Simulation summary

Sb2Se3 (Pnma), +2% biaxial strain in the (100) plane
functional: revTPSS
calculated band-gap energy: 0.90 eV
experiment: unstrained Sb2Se3 (Pnma): band gap = 1.16 eV (indirect, optical absorption threshold)

cinnabar-type HgSe
functional: PBEsol+D3(BJ)
calculated band-gap energy: 0.49 eV
experiment: HgSe (F-43m): band gap = 0.0 eV (zero-gap material)

Sc2AlN3 (I4/mmm), +1.2% biaxial strain in the (110) plane
functional: DFT-PBE
calculated band-gap energy: 0.34 eV

HfWSe5 (Pmn21), at 2.5 GPa
functional: RPBE
calculated band-gap energy: 0.00 eV

PbCaTi2O6 (P4/mmm), at 8 GPa
functional: DFT-HSE06
calculated band-gap energy: 3.29 eV

HfZrO4 (Pc)
functional: GW (G0W0@PBEsol)
calculated band-gap energy: 5.56 eV

rhombohedral BaMgSeTe (R3m)
functional: PBE0@PBE
calculated band-gap energy: 3.10 eV

rhombohedral LiScO$_2$ (R$\bar{3}$m)
functional: LAK
calculated band-gap energy: 4.63 eV

trigonal SiGe (P$\bar{3}$m1), ε_[0001] = -3%, uniaxial
functional: DFT (LDA)
calculated band-gap energy: 0.29 eV
experiment: Si0.5Ge0.5 (alloy, amorphous): optical gap = 1.45 eV (film, hydrogenated a-Si,Ge:H, about 50 at.% Ge, glow discharge, Tauc plot)

monoclinic SnSiO$_4$ (P2$_1$/c)
functional: SCAN
calculated band-gap energy: 2.73 eV

WMo (P4/mmm)
functional: DFT-PBEsol
calculated band-gap energy: 0.00 eV

trigonal MgBe$_2$P$_2$ (P$\bar{3}$m1), ε_[11$\bar{2}$0] = -0.8%, uniaxial
functional: DFT-r2SCAN
calculated band-gap energy: 0.97 eV

rhombohedral Mn$_2$SeTe (R3m), FM spin arrangement
functional: DFT-PBEsol
calculated band-gap energy: 0.00 eV
experiment: Mn2SeTe (alloy, P63mc): band gap = 2.7 eV (film, UV-visible optical transmission)

cubic K$_4$SnS$_4$ (P$\bar{4}$3m), under biaxial strain of -1.5% in the (001) plane
functional: PBE0@PBE
calculated band-gap energy: 3.58 eV

orthorhombic CaCdAsBr (Pmm2)
functional: HSE06@PBE
calculated band-gap energy: 1.67 eV

triclinic Sn$_2$SiGeO$_8$ (P1), under biaxial strain of +0.8% in the (010) plane
functional: PBE0
calculated band-gap energy: 5.01 eV